Sr2TiSnO6 in Fm-3m, #225, +1% (110) biaxial strain
functional: rigid-ion Morse (force field)
E_strain: 2.528 meV per atom
mean in-plane normal stress in the tension-positive convention: 3.132 GPa

PtCo2Ni in P3m1, -2.4% uniaxial strain along [1-100], other dimensions held
functional: PBE
net spin moment: 1.09 Bohr magnetons per atom

Ru5CuAl6 in Cmmm
functional: PET-OMAD-S (machine-learned potential)
atomic volume: 13.1 A^3/atom

Th3P4-type Hf3N4, -1% (111) biaxial strain
functional: PBE
atomic volume: 10.7 A^3/atom
measured: unstrained Hf3N4 (I-43d): volume = 10.75 Å³/atom (diffraction)